With HSE03, we obtain for a sheet of MnBiSbTe4 (R3m) (2 layers) a maximum atom-resolved spin moment of 4.422 μB.

Calculations on W substituting for Nb in Hf2NbN3 (P-3m1) (1 in 4) with revPBE (remark: doubtful: it includes the strain energy of another functional's geometry) yield an energy of substitution of 2.49 eV.

With r2SCAN, we obtain for the (11-20) surface of Al2PSb (R3m) (4.1 Å film) a specific surface energy of 0.55 J m⁻².

Calculations on the (111) surface of L12 MnPt3 (Pm-3m) (20.1 Å film) with MACE-MPA-0 (machine-learned potential) yield a specific surface energy of 1.69 J m⁻².

With optB88-vdW, we obtain for orthorhombic TaNb (Cmme) a density of states within about 0.2 eV of the Fermi energy of 1.462 states/eV per atom and an average Fermi velocity of 4.397 10⁵ m/s.

With LDA, we obtain for the (10-10) surface plane of 2H-SiC (H-passivated thin film, t = 10.7 Å) a conduction band minimum below the vacuum level of 2.46 eV.

With r2SCAN, we obtain for B2 RuAl a density of states within about 0.4 eV of the Fermi energy of 0.705 states/eV per atom.

With PBE, we obtain for the (100) surface of DyCoSi (Pnma) (3.5 Å film) a mean NN distance of 2.345 Å, an extent of the slab's atomic coordinates along the surface normal of 2.048 Å and a minimum nearest-neighbour distance of 2.273 Å.

Calculations on the (0 0 1) surface plane of cubic MnGe (P2_13) (d_slab = 9.5 Å) with PBE yield a mean NN distance of 2.452 Å, an extent of the slab's atomic coordinates along the surface normal of 8.166 Å and a minimum nearest-neighbour distance of 2.416 Å.

With PBE+D3, we obtain for a sheet of In2SeS (Cm) (2 layers) (remark: doubtful) a conduction band minimum below the vacuum level of 4.40 eV.

With LDA, we obtain for the (100) surface of HfZrAs4 (Pmn21) (3.6 Å film) a mean NN distance of 2.538 Å, an extent of the slab's atomic coordinates along the surface normal of 2.458 Å and a minimum nearest-neighbour distance of 2.469 Å.

Calculations on Si4C2SnGe (Pm) with PBE+D3(BJ) yield an effective mass of electrons of 0.33 m₀.

With PBEsol, we obtain for Hf2TiN3 (Immm) a unit cell dimension a of 3.128 Å, a length of lattice vector b of 4.417 Å, a c of 9.361 Å, a mass per unit volume of 11.48 g cm⁻³, a mean NN distance of 2.194 Å and a minimum nearest-neighbour distance of 2.193 Å.

With r2SCAN, we obtain for the (001) surface of cubic RbBH4 (F-43m) (17.4 Å film) an E_vac − E_VBM of 6.86 eV.

With r2SCAN, we obtain for Sc substituting for Ti in a sheet of TiSe2 (8.33% Sc) a thickness between the outermost atoms of 3.106 Å, a ⟨d⟩ from the doped site to its 6 NNs of 2.668 Å and a change in the in-plane area per atom of 0.910 %.

Calculations on the (0001) surface plane of trigonal SnO2 (P3_221) (d_slab = 8.5 Å) with r2SCAN yield an E_vac − E_VBM of 7.90 eV. Experiment gives SnO2 (P42/mnm) an ionisation energy of 8.6 eV.

With PBE+D3(BJ), we obtain for rhombohedral InSbTe3 (R3m) a volume per atom of 30.5 Å³/atom.

Calculations on LaTaO4 (Cmc21) with PET-OMAD-S (machine-learned potential) yield a volume per atom of 14.1 Å³/atom. Measurements on LaTaO4 (Cmc21) find a volume of 13.63 Å³/atom (diffraction).

Calculations on Sn4S6TeSe (Pm) with r2SCAN (remark: doubtful: the gap is so narrow that the bands may be inverted) yield an orientationally averaged effective hole mass (harmonic average) of 0.324 m₀.

With PBEsol, we obtain for Va_Ge^{0} in monoclinic Ti2SiGe (C2/m) (28-atom simulation cell, with respect to the elemental phases) (remark: doubtful: the cell's symmetry or starting geometry may have kept it from a lower structure) a formation enthalpy of 2.02 eV.

Calculations on Y4SbAsS3 (P-6m2) with PBEsol yield a volume per atom of 25.3 Å³/atom.

With LDA, we obtain for a vanadium substitutional on Te in rhombohedral TeSO6 (R-3) (1/4 substitution) a net spin magnetization integrated over the cell of 0.992 μB and a maximum atom-resolved spin moment of 0.064 μB.

With PBE+D3(BJ), we obtain for Va_Se^{0} in orthorhombic SiSe2 (Ibam) (48-site supercell) a mean radial displacement of the defect's first coordination shell (positive outward) of -0.047 Å and a greatest distance moved by any host atom of 0.359 Å.

Calculations on HfTiV2O8 (P1) with PBE yield a magnetic moment per atom of 0.17 Bohr magnetons per atom.